Cu3SiO4 (space group I-42m) by HSE => theoretical E_g^dir 0.64 eV
Ag2 Mo1 O12 Te4 (space group C2/c) by HSE => theoretical E_g^dir 3.37 eV, theoretical E_gap with SO coupling 3.31 eV
ilmenite-type sodium metaniobate (space group R-3) by HSE => theoretical E_g^dir 5.66 eV [lab value: NaNbO3 (Pbcm): smallest direct gap = 4.45 eV (295 K, spectroscopic ellipsometry)]
Al2 Ge1 O5 (space group Cmcm) by HSE => theoretical E_g^dir 6.02 eV
Mg2Cd3TeS4 (space group P21) by HSE => theoretical E_g^dir 2.74 eV
Au1 Bi1 Sr2 (space group Fm-3m) by HSE => theoretical E_g^dir 0.65 eV, theoretical E_gap with SO coupling 0.39 eV
Br2 In1 Rb1 (space group R-3m) by HSE => theoretical E_g^dir 3.52 eV
Al2 Ca4 O11 Si2 (space group C2) by HSE => theoretical E_g^dir 6.57 eV
La2Zr2O7 (space group Fd-3m) by HSE => theoretical E_g^dir 5.60 eV
PbY2F8 (space group C2/m) by HSE => theoretical E_g^dir 7.45 eV
2H-LiTaS2 by HSE => theoretical E_g^dir 2.13 eV
Cd3 Ga2 Se6 (space group R3) by HSE => theoretical E_g^dir 1.86 eV
layered LiRhO2 (space group R-3m) by HSE => theoretical E_g^dir 3.39 eV
Bi2 S6 Se2 Sr5 (space group P-3m1) by HSE => theoretical E_g^dir 1.38 eV
O10 Se3 Y2 (space group C2/c) by HSE => theoretical E_g^dir 5.77 eV, theoretical density 3.86 g cm⁻³, decomposition energy (negative if stable) 29 meV per atom
B2 Ba1 Se6 (space group Cmce) by HSE06+D3 => theoretical E_g^dir 2.57 eV, theoretical density 4.94 g cm⁻³, decomposition energy (negative if stable) 11 meV per atom